{"formula": "w-AlN(10-10) surface", "case": "16.2-Å-thick slab", "expt.": "bulk AlN (hexagonal, P63mc): band gap 6.0 eV", "xc": "HSE06@PBE", "calculated E_g (direct) [eV]": 4.164}
{"formula": "hexagonal ZrSiC2(10-10) surface", "sg": "P6_3mc, hexagonal", "case": "8.5-Å-thick slab", "xc": "HSE06@PBE", "calculated E_g (direct) [eV]": 1.165}
{"formula": "cubic MgO(110) surface", "sg": "Fm-3m, cubic", "case": "22.3-Å-thick slab", "expt.": "bulk MgO (rock-salt, Fm-3m): band gap 8.0 eV (approximate value)", "xc": "PBE+D3(BJ)", "calculated E_g (direct) [eV]": 2.137}
{"formula": "orthorhombic Bi2Se3(100) surface", "sg": "Pnma, orthorhombic", "case": "11.7-Å-thick slab", "expt.": "bulk Bi2Se3 (tetradymite, R-3m): band gap 0.27 eV (298 K)", "xc": "PBEsol", "calculated E_g (direct) [eV]": 1.011}
{"formula": "orthorhombic ordered GaP0.4As0.6(100) surface", "sg": "Imm2, orthorhombic", "case": "3.9-Å-thick slab", "expt.": "bulk GaP0.4As0.6 (alloy, F-43m): band gap 1.91 eV (300 K)", "xc": "LDA", "remark": "doubtful: the k-points may have missed a band edge, or a crossing of bands", "calculated E_g (direct) [eV]": 1.699}
{"formula": "orthorhombic ordered W0.5Mo0.5Se2", "sg": "Pmma, orthorhombic", "case": "nanosheet, 1L", "expt.": "bulk W0.5Mo0.5Se2 (alloy, P63/mmc): smallest direct gap 1.56 eV (optical absorption at room temperature)", "xc": "PBE+D3(BJ)", "calculated E_g (direct) [eV]": 1.520}
{"formula": "trigonal ordered In0.5Al0.5N", "sg": "P3m1, trigonal", "expt.": "In0.5Al0.5N (alloy, wurtzite, P63mc): optical gap 2.56 eV (film, sputtered on sapphire, degenerate n-type 10^20-10^21 cm-3, Burstein-Moss shifted)", "xc": "PBE+D3", "calculated E_g (direct) [eV]": 1.106}
{"formula": "zinc-blende CdS", "sg": "F-43m", "case": "(110) surface, 4.1 Å film", "expt.": "bulk CdS (sphalerite, F-43m): band gap 2.42 eV (298 K)", "xc": "HSEsol", "calculated E_g (direct) [eV]": 3.042}
{"formula": "tetragonal Na4SnS4", "sg": "P-42_1c, tetragonal", "xc": "PBE", "calculated E_g (direct) [eV]": 2.083}
{"formula": "monoclinic SnGe2O6(001) surface", "sg": "C2/c, monoclinic", "case": "5.3-Å-thick slab", "xc": "HSE06", "calculated E_g (direct) [eV]": 2.873}
{"formula": "orthorhombic AlBN2(010) surface", "sg": "Pmc2_1, orthorhombic", "case": "5.0-Å-thick slab", "xc": "HSE06@PBE", "calculated E_g (direct) [eV]": 3.172}
{"formula": "Te5Se", "sg": "C2", "case": "(100) surface, 17.5 Å film", "xc": "PW91", "calculated E_g (direct) [eV]": 0.584}
{"formula": "baddeleyite-type HfO2", "expt.": "smallest direct gap 5.61 eV (monoclinic, powder, 300 K, diffuse reflectance)", "xc": "HSE06@PBE", "calculated E_g (direct) [eV]": 5.902}
{"formula": "trigonal BaCd2P2", "sg": "P-3m1, trigonal", "expt.": "band gap 1.51 eV (extrapolated with Varshni's formula, for 0 K, by photoluminescence)", "xc": "LAK", "calculated E_g (direct) [eV]": 1.677}
{"formula": "HfTiO4", "sg": "Pc", "case": "(010) surface, 14.2 Å film", "xc": "HSE06", "calculated E_g (direct) [eV]": 4.334}
{"formula": "rhombohedral Sb2Te3", "sg": "R-3m, rhombohedral", "case": "nanosheet, 1L", "xc": "PBE+D3(BJ)", "calculated E_g (direct) [eV]": 0.968}